DFT results

CuBSe2 [#115] was studied in DFT-HSE06, where its calculated lowest direct bandgap equals 1.44 eV, its ρ equals 5.65 g/cm³ and its energy relative to competing phases equals 106 meV atom⁻¹.
LiBeSb [F-43m] was studied in DFT-r2SCAN, where its calculated lowest direct bandgap equals 2.27 eV.
LiAlCl4 [Pmn21] was studied in r²SCAN+rVV10, where its calculated lowest direct bandgap equals 6.21 eV.
Within DFT-HSE06, PbRb4Br6 [#167] is found to have a calculated lowest direct bandgap of 4.85 eV.
Cd3Sr2O5 [#160] was studied in DFT-HSE06, where its calculated lowest direct bandgap equals 2.06 eV and its ρ equals 5.82 g/cm³.
GaNHF [#156] was studied in DFT-HSE06, where its calculated lowest direct bandgap equals 5.14 eV.
Within DFT-HSE06, GaSe [R3m] is found to have a calculated lowest direct bandgap of 2.29 eV, a ρ of 4.44 g/cm³ and an energy relative to competing phases of -113 meV atom⁻¹. Experiment gives it a band gap of 2.1 eV (Photoluminescence). Experiment gives GaSe (phase not stated) a density of 5.03 g/cm³ (298 K).
GaTl2NaF6 [#4] was studied in DFT-HSE06, where its calculated lowest direct bandgap equals 4.81 eV.
Within DFT-HSE06, Sn2SeCl2 [#164] is found to have a calculated lowest direct bandgap of 1.50 eV.
Na3Ti2O10P2F [#42] was studied in DFT-HSE06, where its calculated lowest direct bandgap equals 5.66 eV.
rhombohedral double perovskite TaBiBa2O6 was studied in DFT-HSE06, where its calculated lowest direct bandgap equals 3.61 eV. Experiment gives TaBiBa2O6 (R-3) a band gap of 3.2 eV (film, 40 nm, optical absorption).
NaVWO6 [Ima2] was studied in DFT-HSE06, where its calculated lowest direct bandgap equals 3.60 eV.
Within DFT-HSE06, alpha-CsCl [Pm-3m] is found to have a calculated lowest direct bandgap of 6.66 eV. In the lab, CsCl (Pm-3m) shows a band gap of 8.3 eV (CsCl type, mostly low-temperature values).
Within DFT-r2SCAN, TiGa2ZnN4 [#31] is found to have a calculated lowest direct bandgap of 3.33 eV.
Within r²SCAN+rVV10, SrBaNH [#160] is found to have a calculated lowest direct bandgap of 1.93 eV.
Within DFT-HSE06, Ga3Cs [#119] is found to have a calculated lowest direct bandgap of 0.72 eV.
Within DFT-HSE06, Ba2LuBiO6 [Fm-3m] is found to have a calculated lowest direct bandgap of 3.65 eV, a ρ of 8.11 g/cm³ and an energy relative to competing phases of -86 meV atom⁻¹.
Nb4Ag2O11 [#161] was studied in DFT-r2SCAN, where its calculated lowest direct bandgap equals 2.73 eV. When Nb4Ag2O11 (R3c) is measured, the smallest direct gap is 3.3 eV (powder, UV-visible diffuse reflectance).
Within DFT-HSE06, CdSbS2Br [#12] is found to have a calculated lowest direct bandgap of 2.36 eV.
Within DFT-HSE06, BaCl2O4 [#12] is found to have a calculated lowest direct bandgap of 4.57 eV.
Within r²SCAN+rVV10, CaMg2Bi2 [P-3m1] is found to have a calculated lowest direct bandgap of 1.15 eV.
Within r²SCAN+D4, Al2BiTe2 [#164] is found to have a calculated lowest direct bandgap of 0.78 eV.
Ba2ZnMoO6 [Fm-3m] was studied in DFT-HSE06, where its calculated lowest direct bandgap equals 3.79 eV, its ρ equals 6.65 g/cm³ and its energy relative to competing phases equals 11 meV atom⁻¹.
Within DFT-r2SCAN, W7Ba5K4O28 [#81] is found to have a calculated lowest direct bandgap of 4.08 eV.
SnInI3 [#148] was studied in r²SCAN+rVV10, where its calculated lowest direct bandgap equals 1.45 eV.
Rb2IO6N [#7] was studied in DFT-HSE06, where its calculated lowest direct bandgap equals 4.35 eV.
Within DFT-HSE06, MnLiAs [#166] is found to have a calculated lowest direct bandgap of 2.15 eV.
NbSbO4 [#52] was studied in DFT-HSE06, where its calculated lowest direct bandgap equals 3.74 eV. In experiments on NbSbO4 (Pna21), the band gap is 3.1 eV (powder).
PtSi4As2 [#8] was studied in DFT-HSE06, where its calculated lowest direct bandgap equals 1.16 eV.
KBrCl [#139] was studied in DFT-HSE06, where its calculated lowest direct bandgap equals 3.41 eV.
pyrochlore WO3 was studied in DFT-r2SCAN, where its calculated lowest direct bandgap equals 3.35 eV. Experiment gives WO3 (P21/c) a smallest direct gap of 3.5 eV (direct optical gap, photoelectrochemical).
trirutile WNbLiO6 was studied in DFT-HSE06, where its calculated lowest direct bandgap equals 3.96 eV and its calculated E_gap with SO coupling equals 3.87 eV.